First-principles data

Ni7Ge (space group P-6m2) by AM05 -> enthalpy of formation -0.1 eV per atom
ZrMg (space group No. 129) by GGA-PBEsol -> enthalpy of formation 0.0 eV per atom
Sn₄Sb₃AsS₂Te₈ (space group No. 8) by rev-vdW-DF2 -> enthalpy of formation -0.2 eV per atom
NiPdSb (space group No. 216) by WC (remark: doubtful: it includes the strain energy of another functional's geometry) -> enthalpy of formation -0.1 eV per atom
Ru5PtAg4Cu4 (space group P-1) by r²SCAN -> enthalpy of formation 0.2 eV per atom
PtNiSb4 (space group P2/m) by r²SCAN -> enthalpy of formation -0.3 eV per atom
Ga₃In₃SSe₅ (space group No. 8), nanosheet, 1 layer by r²SCAN+D3(BJ) -> enthalpy of formation -0.6 eV per atom
ScY₂Ge₂ (space group No. 127) by vdW-DF3-opt1 (remark: doubtful: it includes the strain energy of another functional's geometry) -> enthalpy of formation -0.9 eV per atom
Sn6Te3Se2 (space group C2/m) by HSE06 (remark: doubtful: it includes the strain energy of another functional's geometry) -> enthalpy of formation -0.2 eV per atom
Cu₂Au₄Ba₃ (space group No. 12) by GGA-PBEsol -> enthalpy of formation -0.5 eV per atom
WMo₃S₄Se₄ (space group No. 6) by r²SCAN+D3(BJ) -> enthalpy of formation -0.9 eV per atom
ordered Sc₀.₇₅Ga₀.₂₅N (space group No. 15) by rSCAN (remark: doubtful: it includes the strain energy of another functional's geometry) -> enthalpy of formation -1.7 eV per atom
Sc3Se2S (space group Immm) by SevenNet-0 (machine-learned potential) -> enthalpy of formation -1.7 eV per atom
PbBrI (space group No. 62) by HSE06 (remark: doubtful: it includes the strain energy of another functional's geometry) -> enthalpy of formation -0.9 eV per atom
CaAg2S2 (space group P-3m1) by GGA-PBEsol -> enthalpy of formation -0.9 eV per atom
ordered HfTe₀.₇₅Se₀.₂₅ (space group No. 5) by optB88-vdW (remark: doubtful: it includes the strain energy of another functional's geometry) -> enthalpy of formation -0.7 eV per atom
Sc₂Y₂Sb₃Te (space group No. 65) by PET-OMat-S (machine-learned potential) -> enthalpy of formation -1.1 eV per atom
Ti2CrIr (space group P4/mmm) by r²SCAN (remark: doubtful: it includes the strain energy of another functional's geometry) -> enthalpy of formation -0.5 eV per atom
α-molybdenum monoboride by GGA-PBEsol -> enthalpy of formation -0.6 eV per atom [measured: formation enthalpy = -0.5384 eV/atom (powder, 298 K)]
InGa2N2As (space group Imm2) by r²SCAN+rVV10 -> enthalpy of formation -0.2 eV per atom
IrBa₃O₆ (space group No. 12) by HSE06 (remark: not the ground state; doubtful: it includes the strain energy of another functional's geometry) -> enthalpy of formation -2.0 eV per atom
Cu₂CaO₄ (space group No. 53) by TPSS (remark: doubtful: it includes the strain energy of another functional's geometry) -> enthalpy of formation -1.2 eV per atom
RhIr₂Cr (space group No. 119) by MS0 (remark: doubtful: it includes the strain energy of another functional's geometry) -> enthalpy of formation -0.1 eV per atom
GaPdZr₂ (space group No. 123) by r²SCAN+SOC -> enthalpy of formation -0.6 eV per atom
AlGaNP (space group No. 26) by MACE-MPA-0 (machine-learned potential) -> enthalpy of formation -0.6 eV per atom
Al4N2PAs (space group P3m1) by LDA (remark: doubtful: it includes the strain energy of another functional's geometry) -> enthalpy of formation -0.8 eV per atom
Al₂SeS₂ (space group No. 9) by r²SCAN -> enthalpy of formation -1.2 eV per atom
CoNbSi (space group No. 62) by AM05 (remark: doubtful: it includes the strain energy of another functional's geometry) -> enthalpy of formation -0.8 eV per atom
Sn₂Mg₆O (space group No. 164) by r²SCAN -> enthalpy of formation -0.7 eV per atom
Sn₄Ni₂Co (space group No. 12) by mBEEF (remark: doubtful: it includes the strain energy of another functional's geometry) -> enthalpy of formation -0.2 eV per atom
ZnGa2SeTe3 (space group P1) by GGA-PBEsol -> enthalpy of formation -0.4 eV per atom
Ge₂SbPTe₆ (space group No. 6) by MS-B86bl (remark: doubtful: it includes the strain energy of another functional's geometry) -> enthalpy of formation 0.0 eV per atom